First-principles data

[vdW-DF3-opt2] rock-salt PbS: formation energy per atom = -0.60 eV per atom [experiment: formation enthalpy = -100.4 kJ/mol (298 K)]
[revPBE] B20 CrSi: formation energy per atom = -0.26 eV per atom [experiment: formation enthalpy = -53.3 kJ/mol (298 K, Knudsen effusion mass spectrometry)]
[PET-OMATPES (a learned potential that was trained on r²SCAN), at its own relaxed structure and not DFT's] rock-salt RbI [Fm-3m]: formation energy per atom = -1.78 eV per atom [experiment: formation enthalpy = -330 kJ/mol (298 K, thermochemical table)]
[AM05] trigonal CaMg2Bi2 [No. 164]: formation energy per atom = -0.53 eV per atom
[GGA-PBE] high-temperature Ru2Ge3: formation energy per atom = -0.33 eV per atom
[optB88-vdW] C15 HfV2 [Fd-3m]: formation energy per atom = 0.03 eV per atom
[r²SCAN+rVV10, corrected for spin-orbit coupling] orthorhombic CsPbBr3: formation energy per atom = -1.42 eV per atom
[r²SCAN+D4] rock-salt RbCl [Fm-3m]: formation energy per atom = -2.25 eV per atom [experiment: formation enthalpy = -439 kJ/mol (298 K)]
[revPBE+D3] MnNi [P4/mmm]: formation energy per atom = -0.16 eV per atom
[PET-MAD (a learned potential that was trained on r²SCAN), at its own relaxed structure and not DFT's] 3R-ZrCl2: formation energy per atom = -1.97 eV per atom [experiment: ZrCl2 (phase not stated): formation enthalpy = -124.3 kcal/mol (298 K)]
[BEEF-vdW, with its ensemble's spread] monoclinic GaCl3 [No. 12]: formation energy per atom = -1.25 eV per atom [experiment: formation enthalpy = -525 kJ/mol, or -1.36 eV/atom (298 K, thermochemical tables)]
[SCAN] rhombohedral Sb2Te3 [R-3m]: formation energy per atom = -0.10 eV per atom [experiment: formation enthalpy = -56.5 kJ/mol, or -0.117 eV/atom (rhombohedral, 298 K)]
[RPA] α-BeCl2, on the r2SCAN+rVV10 structure: formation energy per atom = -1.67 eV per atom [experiment: formation enthalpy = -494 kJ/mol (SiS2 type)]
[OFR2] α-Ti3SiC2: formation energy per atom = -0.95 eV per atom
[revTPSS] L21 Ru2VSi: formation energy per atom = -0.64 eV per atom
[vdW-DF3-opt2] hexagonal Co2Al5 [No. 194]: formation energy per atom = -0.47 eV per atom [experiment: formation enthalpy = -70 kcal/mol (298 K)]
[BEEF-vdW] full-Heusler Co2FeGa: formation energy per atom = -0.21 eV per atom [experiment: formation enthalpy = -103 kJ/mol (give or take 0.027, at 298 K, by direct synthesis calorimetry)]
[PBE+D3] B2 RhAl [No. 221]: formation energy per atom = -1.12 eV per atom [experiment: formation enthalpy = -212.7 kJ/mol (powder, direct synthesis calorimetry)]
[SCAN] marcasite-type RuP2: formation energy per atom = -0.69 eV per atom
[revPBE+D3] cubanite (CuFe2S3) (remark: D3 may have made this false; it relaxed far from the starting structure): formation energy per atom = -0.50 eV per atom
[vdW-DF-cx] gamma-InSe: formation energy per atom = -0.47 eV per atom [experiment: formation enthalpy = -118 kJ/mol, or -0.611 eV per atom (at 298 K)]
[RPBE] stannite Cu2CdSnSe4: formation energy per atom = -0.34 eV per atom
[r²SCAN0] chalcopyrite CuAlSe2 [I-42d]: formation energy per atom = -0.91 eV per atom
[LAK] tetragonal YAg2 [No. 139]: formation energy per atom = -0.18 eV per atom [experiment: formation enthalpy = -79.8 kJ/mol (high-temperature direct synthesis calorimetry)]